Simulation summary

According to DFT (r2SCAN), C49 TiSi2 (Cmcm) has a volume of 14.2 Å³ per atom. Experiment gives TiSi2 (Fddd) a volume of 14.14 Å³/atom (diffraction).

According to DFT (r2SCAN), tetragonal RuGe2 (I4/mcm) has a volume of 15.5 Å³ per atom.